With PET-MAD-S 1.6 (machine-learned potential), we obtain for Zn2Sn2AsP2Sb (P1, triclinic) (remark: without LO-TO splitting) a highest optical phonon frequency at Γ of 322 cm-1. Calculations on Ag2P2O7 (C2/m, monoclinic) with WC (remark: doubtful: it includes the strain energy of another functional's geometry) yield an E_f of -1.3 eV/atom. With PBEsol, we obtain for TiAg (Pm-3m) a mean atomic volume of 17 A^3/atom. Measurements on TiAg (P4/mmm) find a volume of 17.17 Å³/atom (diffraction). Calculations on Ti4N5 (I4/m, tetragonal) (shear strain of +5.4% between the [110] and [001] directions) with optB88-vdW yield an electronic density of states near the Fermi level (within about 0.2 eV) of 0.243 states/eV per atom.